Computed values

crystal; space group; case; theory; remark; result; expt.
rhombohedral Ba1 Hf2 O6 Sr1; R3m; -; rSCAN; doubtful; CBM effective mass 0.48 m_e; -
orthorhombic Nb1 Si8 Ti3; Pmm2; +1% [100] uniaxial strain; rSCAN; -; computed energy gap 0.00 eV; -
monoclinic Ga1 In10 Sn1; C2; (001) in-plane biaxial strain of +1.2%; PBE; -; computed energy gap 0.00 eV; -
In3 Sb1 Te6; -; 2D form, in the Bi3SbTe6 lattice; PBEsol; -; "avg. NN distance r_NN 2.872 angstrom; thickness excluding van der Waals radii 7.203 angstrom; average distance from the In site to its 6 nearest neighbors 3.055 angstrom"; -
orthorhombic Pb1 Si1 Sn2; Pmm2; (001) in-plane biaxial strain of +0.75%; LDA; doubtful; DOS near E_F (about ±0.2 eV) 0.057 states/eV per atom; -
L12 AlPt3; -; in the FePt3 lattice; r2SCAN; -; wavenumber of the lowest-lying optical phonon at the Brillouin zone centre (negative if imaginary) 99.04 1/cm; -
hexagonal Bi1 Cd2; P6/mmm; -; LDA; without LO-TO splitting; highest phonon wavenumber at q = 0 (without LO–TO splitting) 139 1/cm; -
L10 NiFe; P4/mmm; -; LDA; -; "DOS near E_F (about ±0.4 eV) 0.982 states/eV per atom; spin polarization near the Fermi level -12.98 %; largest atomic spin magnetic moment 2.399 μB"; NiFe (alloy, Fm-3m): ordered moment 2.6 μB (for Fe, neutron diffuse scattering)
Si2N2O; Cmc21; +3% biaxial strain in the (100) plane, other dimensions held; HSE06@PBE; -; computed energy gap 6.06 eV; -
cubic silicon (Si); Ia-3; +3% biaxial (001) strain at constant perpendicular cell length; PET-MAD-S 1.6 (machine-learned potential); -; wavenumber of the lowest-lying optical phonon at the Brillouin zone centre (negative if imaginary) 178.0 1/cm; -
trigonal Ge1 S1 Se3 Sn1; P3m1; -; PBE+D3(BJ); -; E_form -0.26 eV/atom; -
LiCl; P63mc; -; r2SCAN; -; V/N 20.3 Å^3/atom; LiCl (Fm-3m): volume 17.00 Å³/atom (diffraction)
trigonal Al1 Ga1 In2 N4; P3m1; -1.2% [0001] uniaxial strain; PBEsol; -; strain averaged over the two transverse directions 0.331 %; -
hexagonal Ho1 Ni3 Rh3 Si4; P-6m2; -; PBE; -; "lattice parameter a 6.838 angstrom; c-axis length 3.723 angstrom"; -
WSe3; Pm-3m; -; r2SCAN; -; "DOS near E_F (about ±0.2 eV) 0.678 states/eV per atom; Fermi-surface average of v_F 5.976 10⁵ m/s"; -
tetragonal Eu1 Pb3; P4/mmm; -; PBEsol; -; "D_calc 11.24 g cm⁻³; average distance from the Pb site to its 12 nearest neighbors 3.432 angstrom"; -